Calculated properties

SevenNet-l3i5 (machine-learned potential) predicts that a 2D sheet of Mo1 S2 Te2 W1 has an enthalpy of formation of -0.5 eV per atom.
rev-vdW-DF2 gives a 2D sheet of ordered W<sub>0.5</sub>Mo<sub>0.5</sub>O<sub>3</sub> (space group Amm2) (1 ML) an enthalpy of formation of -2.1 eV per atom.
LDA predicts that Ge5 Pb1 Si3 Sn1 (space group Cm) has an enthalpy of formation of 0.1 eV per atom.
rev-vdW-DF2 gives a 2D sheet of As1 F1 Pt1 (space group P3m1) (1 ML) an enthalpy of formation of -0.7 eV per atom.
MACE-MPA-0 (machine-learned potential) gives Co1 In1 Sb1 Zr6 (space group P-62m) an enthalpy of formation of -0.4 eV per atom.
PBEsol predicts that Al5 As3 Ga1 P3 (space group P3m1) has an enthalpy of formation of -0.5 eV per atom.
r2SCAN predicts that Ge2 Ni1 Ru1 (space group P2<sub>1</sub>/m) (remark: doubtful: it includes the strain energy of another functional's geometry) has an enthalpy of formation of -0.3 eV per atom.
PET-OMAD-S (machine-learned potential) gives Ge4 Pb3 Si1 (space group P-43m) an enthalpy of formation of 0.2 eV per atom.
MACE-MPA-0 (machine-learned potential) predicts that HfGeSi2N4O2 (space group P1) has an enthalpy of formation of -1.5 eV per atom.
r2SCAN gives AgBiPI (space group R3m) (remark: doubtful: it includes the strain energy of another functional's geometry) an enthalpy of formation of -0.1 eV per atom.
PBE+rVV10L gives C1 P3 Ta4 (space group Pm-3m) (remark: doubtful: it includes the strain energy of another functional's geometry) an enthalpy of formation of -0.2 eV per atom.
PBE gives Ca1 Cd1 Mg1 S3 (space group P-62m) an enthalpy of formation of -1.2 eV per atom.
PBE predicts that NaLiZrMoO6 (space group R3) has an enthalpy of formation of -2.4 eV per atom.
LDA gives Mo1 N1 Ti1 (space group I-4m2) (remark: doubtful: it includes the strain energy of another functional's geometry) an enthalpy of formation of -1.1 eV per atom.
PBE predicts that Hf1 O8 Si1 Ti1 Zr1 (space group Pmm2) has an enthalpy of formation of -3.1 eV per atom.
MACE-MPA-0 (machine-learned potential) gives Al3 In1 N6 Sc2 (space group P3m1) an enthalpy of formation of -1.2 eV per atom.
LDA predicts that Cr3 Fe4 S8 Ti1 (space group P-3m1) (remark: not the ground state; doubtful: it includes the strain energy of another functional's geometry) has an enthalpy of formation of -0.5 eV per atom.
Experimentally, ZrSiO4 (zircon, I41/amd) has a formation enthalpy of -2034.2 kJ/mol (298 K). r2SCAN predicts that ZrSiO<sub>4</sub> (zirconium silicate) (space group P2) has an enthalpy of formation of -3.2 eV per atom.
r2SCAN+rVV10 predicts that a sheet of 2H-MoTe2 (space group P63/mmc) (1 layer) has an enthalpy of formation of -0.2 eV per atom.
PBEsol predicts that Pd1 Pt1 Te2 (space group C2/m) (remark: doubtful: it includes the strain energy of another functional's geometry) has an enthalpy of formation of -0.2 eV per atom.
MACE-MPA-0 (machine-learned potential) gives PbCaRu2O6 (space group I-42m) an enthalpy of formation of -1.5 eV per atom.
In the lab, TiSi (Pnma) shows a formation enthalpy of -143 kJ/mol (mass spectrometry). rev-vdW-DF2 predicts that B27 titanium monosilicide (remark: doubtful: it includes the strain energy of another functional's geometry) has an enthalpy of formation of -0.8 eV per atom.
MACE-MPA-0 (machine-learned potential) gives Ba1 Hf2 O6 Sr1 (space group Fm-3m) an enthalpy of formation of -3.5 eV per atom.
PET-OMat-S (machine-learned potential) predicts that a 2D sheet of Al1 Nb1 Te4 (space group P2/m) (1 ML) (remark: doubtful: it includes the strain energy of another functional's geometry) has an enthalpy of formation of -0.3 eV per atom.
PBE predicts that NbSi6C7 (space group R3m) has an enthalpy of formation of -0.1 eV per atom.
PBEsol gives HfTiSe4 (space group Pc) an enthalpy of formation of -1.1 eV per atom.
revPBE gives Al5Sb2P2As (space group C2) (remark: doubtful: it includes the strain energy of another functional's geometry) an enthalpy of formation of -0.4 eV per atom.
PET-OMat-S (machine-learned potential) predicts that Cr1 Sn2 (space group P6<sub>2</sub>22) has an enthalpy of formation of 0.4 eV per atom.
When CdCl2 (R-3m) is measured, the formation enthalpy is -92.149 kcal/mol (298 K). LDA predicts that CdCl<sub>2</sub> (cadmium chloride) (space group P-4m2) has an enthalpy of formation of -1.2 eV per atom.
SevenNet-0 (machine-learned potential) predicts that Ir1 O4 Rh1 (space group Cmmm) has an enthalpy of formation of -0.8 eV per atom.
PBE gives ordered Ta<sub>0.5</sub>Nb<sub>0.5</sub>Al<sub>3</sub> (space group C2/m) an enthalpy of formation of -0.4 eV per atom.
SevenNet-0 (machine-learned potential) predicts that Ba2TiRuO6 (space group P4/mmm) has an enthalpy of formation of -2.5 eV per atom.